crystal	symmetry	system	functional	remark	result	measured
Hf2HgC	R-3m	-	r2SCAN	-	ρ(300 K) 24 micro-ohm cm	-
CuAlSi2N4	Pc	-	r2SCAN+rVV10	-	rigidity modulus 130 GPa; Young's modulus 328 GPa	-
LaCuPO	P4/nmm	-	r2SCAN+rVV10	-	V/N 17 Å^3/atom	-
Sc3SiTe2	C2/m	(1 3 1)-oriented surface	r2SCAN	-	surface energy per unit area 0.6 J m-2	-
post-perovskite CaPtO3	-	-	HSE06	-	calculated bandgap energy 3.1 eV	-
K3VO4	P213	(1 1 0)-oriented surface	r2SCAN+rVV10	-	ionisation energy 5.4 eV	-
Sb12SiO20	I-4	(1 0 0)-oriented surface	r2SCAN	-	surface energy per unit area 0.2 J m-2	-
K2ZnAlAs2Cl	I-4m2	-	r2SCANh	-	total magnetic moment per atom 0.0 μ_B/atom	-
TiCo6Ga5	Cmmm	-	r2SCAN	-	total magnetic moment per atom 0.0 μ_B/atom	-
Y2Hg9Ge4F24	P-1	(0 0 1)-oriented surface	r2SCAN+D4	-	work function Φ 3.7 eV	-
BaMgZnP2	P3m1	-	r2SCAN+rVV10	-	rigidity modulus 42 GPa; Young's modulus 102 GPa	-
Sr3CaB8O16	P2	-	r2SCAN	-	static relative permittivity 7	-
Pb4Zr3TiO12	I4mm	-	r2SCAN	-	formation energy from the elements -2.7 eV/atom	-
Cs6PdTa4Cl4F24	P-1	-	r2SCAN+rVV10	-	calculated density 4.62 g/cm³; energy relative to competing phases 5 meV atom⁻¹; atomization energy per atom 4.99 eV/atom	-
IrAlSi	Cmce	-	r2SCAN	-	V/N 15 Å^3/atom	-
Cs2SnH2F4	I4/mmm	-	r2SCAN+rVV10	-	¹¹⁹Sn quadrupole splitting 3.45 mm/s	-
BeGaAsTe	Pmn21	-	r2SCAN+rVV10	-	calculated density 5.05 g/cm³; energy relative to competing phases 93 meV atom⁻¹; atomization energy per atom 3.48 eV/atom	-
In5AsP4	I-4m2	temperature: 300	Boltzmann equation in PET-MAD, on a structure that the potential relaxed and DFT didn't	-	orientationally averaged κph at T = 300 K from the BTE with MLIP force constants 33.15 W m⁻¹ K⁻¹; highest principal lattice thermal conductivity at 300 K from the Peierls–Boltzmann equation with a machine-learned force field 37.44 W m⁻¹ K⁻¹; LTC in the most thermally resistive direction at 300 K from the phonon Boltzmann equation with MLIP force constants 24.58 W m⁻¹ K⁻¹; ratio of κL along the most conductive direction to that along the least conductive at 300 K (Boltzmann transport, ML interatomic potential) 1.52; average lattice thermal conductivity without isotope scattering at 300 K from the Boltzmann transport equation with a machine-learned interatomic potential 33.26 W m⁻¹ K⁻¹; average fractional linewidth Γ/ω at T = 300 K from the phonon BTE with an ML potential 0.60 %	-
HfPd2Au3	C2/m	-	r2SCAN	-	calculated density 16.15 g/cm³; energy relative to competing phases 101 meV atom⁻¹; atomization energy per atom 4.56 eV/atom; total DOS at the Fermi energy 0.45 per eV per atom	-
InGe2Se	P3m1	-	HSE06+D3	-	formation energy from the elements -0.3 eV/atom	-
BeInGaSnAs4	I-4	-	HSE06 with spin-orbit coupling	-	conduction-band density of states mass md* on the n-type side 0.26 mₑ; calculated Eg^dir − Eg 0.00 eV	-
SnTe	Pnma	temperature: 600, bands: hse06, carriers: electrons, doping: 19	AMSET without the carriers' screening of phonons (r2SCAN's bands fitted to HSE06's, with spin-orbit coupling)	-	intrinsic electron–polar-phonon scattering rate at 600 K 58.8 per ps; Seebeck coefficient calculated with AMSET at 600 K and an electron concentration of 10¹⁹ cm⁻³ -284 μV K⁻¹	-
half-Heusler ZrIrAs	-	-	r2SCAN	-	rigidity modulus 68 GPa; Young's modulus 179 GPa	-
r-BN	R3m	-	r2SCAN	without LO-TO splitting	maximum zone-center phonon frequency (no LO-TO splitting) 1370 cm^-1	highest zone-centre phonon = 1366 cm⁻¹ (rhombohedral, ABC stacking, powder, Raman spectroscopy)
LiAuSb	F-43m	-	phonons alone in r2SCAN, at 300 K	-	electron λ_mfp (300 K, r2SCAN) 2.8 nm	-
Sc3Se4	Pm-3m	(1 1 0)-oriented surface	r2SCAN+rVV10	-	surface energy per unit area 0.8 J m-2	-
Ba2AlPaO6	Fm-3m	temperature: 300	r2SCAN	-	κL along the highest-κ direction at 300 K (r2SCAN, BTE) 6.44 W m⁻¹ K⁻¹; average lattice thermal conductivity κL at 300 K without isotope scattering (Boltzmann transport equation, r2SCAN) 6.46 W m⁻¹ K⁻¹; four-phonon scattering fraction for heat-carrying modes at 300 K from the Boltzmann transport equation with r2SCAN 6.4 %; mean free path above which phonons carry half of the heat at 300 K (Boltzmann transport, r²SCAN) 16.6 nm; phononic thermal conductivity κph parallel to the crystallographic a axis at 300 K from the BTE at the r2SCAN level 6.44 W m⁻¹ K⁻¹; κph(300 K) parallel to b from the Peierls–Boltzmann equation at the r²SCAN level 6.44 W m⁻¹ K⁻¹	-
LiGaGe2P4	I-42m	-	HSE06	-	calculated bandgap energy 1.1 eV	-
La4S2Br3	P-3m1	-	vdW-DF3-opt2	-	calculated density 5.60 g/cm³; energy relative to competing phases 14 meV atom⁻¹; total DOS at the Fermi energy 0.55 per eV per atom	-
LiMgTi2TaC2O3	R3m	-	r2SCAN	-	V/N 10 Å^3/atom	-
CuSbTe2	P3m1	-	r2SCAN's bands fitted to HSE06's (with spin-orbit coupling)	-	HSE06+SOC band gap of the bands used 0.34 eV	-
Ni3MnO7	P-1	-	r2SCAN	-	bulk modulus B0 206 GPa	-